DFT results

Experimentally, PdPb2 (I4/mcm) has a volume of 22.95 Å³/atom (diffraction). PdPb₂ in I4/mcm, no. 140 was studied in PET-MAD-S 1.6 (machine-learned potential), where its mean atomic volume equals 23.6 A^3/atom.
As measured, BaF2 (Fm-3m) has a volume of 19.86 Å³/atom (diffraction). Within GGA-PBE, orthorhombic BaF2 in Pnma is found to have a mean atomic volume of 18.7 A^3/atom.
2H-NbS2 in P63/mmc was studied in PBE+D3(BJ), where its mean atomic volume equals 18.7 A^3/atom.
Measurements on TiO2 (P42/mnm) find a volume of 10.39 Å³/atom (300 K, diffraction). TiO₂ in P4₂/nmc, no. 137 was studied in GGA-PBE, where its mean atomic volume equals 10.2 A^3/atom.
Within PBE+D3(BJ), WSeS in C2/m is found to have a mean atomic volume of 18.7 A^3/atom.
As measured, ThAl2 (P6/mmm) has a volume of 23.13 Å³/atom (diffraction). ThAl₂ in P6/mmm, no. 191 was studied in GGA-PBEsol, where its mean atomic volume equals 22.8 A^3/atom.
alpha-CaGe₂ was studied in SevenNet-0 (machine-learned potential), where its mean atomic volume equals 24.1 A^3/atom.
In the lab, InTe (Fm-3m) shows a volume of 29.22 Å³/atom (diffraction). InTe in P6₃/mmc, no. 194 was studied in r2SCAN+rVV10, where its mean atomic volume equals 35.9 A^3/atom.
K₃NaTa₂Nb₂O₁₂ in P4̄m2, no. 115 was studied in GGA-PBE, where its mean atomic volume equals 13.0 A^3/atom.
As measured, PbS (Fm-3m) has a volume of 26.15 Å³/atom (diffraction). B1 PbS was studied in LDA, where its mean atomic volume equals 25.0 A^3/atom.
Within LDA, ordered HgSe₀.₇₅S₀.₂₅ in P4̄3m, no. 215 is found to have a mean atomic volume of 27.3 A^3/atom.
ordered Sr₀.₂Ca₀.₈S in R3̄m, no. 166 was studied in GGA-PBEsol, where its mean atomic volume equals 23.2 A^3/atom.
In experiments on CuPd (Pm-3m), the volume is 13.34 Å³/atom (diffraction). Within GGA-PBEsol, L10 CuPd in P4/mmm is found to have a mean atomic volume of 13.0 A^3/atom.
Within PET-MAD-S 1.6 (machine-learned potential), K₂RbAu₃Sb₂ in R3m, no. 160 is found to have a mean atomic volume of 31.7 A^3/atom.
Ti2SeS in Imm2 was studied in PET-MAD-S 1.6 (machine-learned potential), where its mean atomic volume equals 16.0 A^3/atom.
Within GGA-PBEsol, Cs2KRbS6 in Cm is found to have a mean atomic volume of 30.3 A^3/atom.
Within GGA-PBE, ordered AlP₀.₇₅As₀.₂₅ in Amm2, no. 38 is found to have a mean atomic volume of 21.6 A^3/atom.
Within MACE-MPA-0 (machine-learned potential), Hf₂Ta₃ in C2/m, no. 12 is found to have a mean atomic volume of 19.9 A^3/atom.
IrPtGeSi in Pmc2₁, no. 26 was studied in GGA-PBEsol, where its mean atomic volume equals 15.1 A^3/atom.
Within GFN1-xTB (tight binding), SnSi3C4 in Amm2 is found to have a mean atomic volume of 11.7 A^3/atom.
Ti2C in Fd-3m was studied in LDA, where its mean atomic volume equals 12.7 A^3/atom.
ordered K₀.₅Na₀.₅F in R3̄m, no. 166 was studied in GGA-PBEsol, where its mean atomic volume equals 15.4 A^3/atom.
In experiments on TaPO5 (P21/c), the volume is 14.08 Å³/atom (diffraction). Within GGA-PBEsol, TaPO5 in P4/nmm is found to have a mean atomic volume of 11.9 A^3/atom.
As measured, HfN (Fm-3m) has a volume of 11.53 Å³/atom (diffraction). Within GGA-PBEsol, rock-salt HfN is found to have a mean atomic volume of 11.4 A^3/atom.